{"formula": "MnB4 (manganese tetraboride)", "sg": "Immm", "case": "up-up-down magnetic order", "xc": "r²SCAN+rVV10", "density of electronic states g(E) within roughly 0.4 eV on either side of the Fermi level [states/eV per atom]": 0.090, "spin polarization P close to the Fermi level [%]": -1.19, "max. atomic spin moment ms [Bohr magnetons]": 0.729, "E − E(FM start) [meV per Mn atom]": -13.70}
{"formula": "Tl2PdF3Cl", "sg": "Amm2", "xc": "WC", "V/N [Å3/atom]": 21.4}
{"formula": "RuFeCoGa", "sg": "P4_2/mmc", "xc": "MACE-MPA-0 (machine-learned potential)", "ΔE relative to the F-43m configuration [meV/atom]": 14.75}
{"formula": "W3Nb", "sg": "Cmcm", "case": "constrained to the Ta3Nb lattice", "xc": "LDA", "remark": "doubtful", "density of electronic states g(E) within roughly 0.2 eV on either side of the Fermi level [states/eV per atom]": 0.390}
{"formula": "In5AlP3Sb3", "sg": "Amm2", "case": "on the lattice of In5AlAs3Sb3", "xc": "PBEsol", "mean nearest-neighbor separation [Å]": 2.717}
{"formula": "B3Al5As3Sb5", "sg": "R3m", "xc": "PET-OMat-S (machine-learned potential)", "C44 [GPa]": 31.15, "ν_VRH": 0.270, "Vickers hardness predicted by an empirical model [GPa]": 5.188, "longitudinal sound velocity vl (polycrystalline) [km s⁻¹]": 4.955, "polycrystalline transverse sound velocity [km s⁻¹]": 2.782, "Debye temperature from elastic constants [K]": 322.2}
{"formula": "BaPbSn2O6", "sg": "Pmm2", "case": "(010) biaxial strain, ε = -1.5%", "xc": "SevenNet-l3i5 (machine-learned potential)", "E_strained − E_unstrained [meV/atom]": 5.691, "mean in-plane stress σ∥ (positive = tensile) [GPa]": -4.320}
{"formula": "nickel orthosilicate spinel", "case": "under uniaxial strain of -1% in the [111] direction", "xc": "MVS", "max. atomic spin moment ms [Bohr magnetons]": 1.672, "observed": "unstrained Ni2SiO4 (Pnma): ordered moment 2.03 μB (for Ni, 2 K, neutron powder diffraction)"}
{"formula": "Na2SnBr4", "sg": "Cmmm", "xc": "WC", "formation energy from the elements [eV atom⁻¹]": -1.46}
{"formula": "Sr2Pd2Ag", "sg": "P4/mbm", "xc": "r2SCAN", "remark": "without LO-TO splitting", "highest Γ-point phonon frequency [cm⁻¹]": 164}
{"formula": "RbAgSiH6", "sg": "P312", "xc": "RPA@r²SCAN", "remark": "doubtful: it includes the strain energy of another functional's geometry", "formation energy from the elements [eV atom⁻¹]": 0.15}
{"formula": "Co6CAs2", "sg": "P-31m", "case": "under 10 GPa pressure", "xc": "PBEsol", "density of electronic states g(E) within roughly 0.2 eV on either side of the Fermi level [states/eV per atom]": 0.987, "spin polarization P close to the Fermi level [%]": -17.42, "max. atomic spin moment ms [Bohr magnetons]": 0.601}